Crystal, Symmetry, System, Theory, Remark, Calculated minimum direct band gap [eV], measured
Hg₄CdMg₂Te₇, "R3m, #160", -, mTASK, -, 0.517, -
zircon-type scandium vanadate, -, at 2 gigapascals, HISS, -, 5.075, "ScVO4 (I41/amd) at ambient pressure: optical gap = 3.49 eV (77 K, lowest band of the luminescence excitation spectrum)"
Al3N2P, Imm2, +0.8% biaxial strain in the (001) plane, r²SCAN+rVV10, doubtful: the gap is so narrow that the bands may be crossed or inverted, 0.101, -
ordered Mg₀.₂₅Zn₀.₇₅S₀.₅Se₀.₅, "R3m, #160", "ε_[0001] = -1%, uniaxial", hybrid DFT (HSE06), -, 2.693, -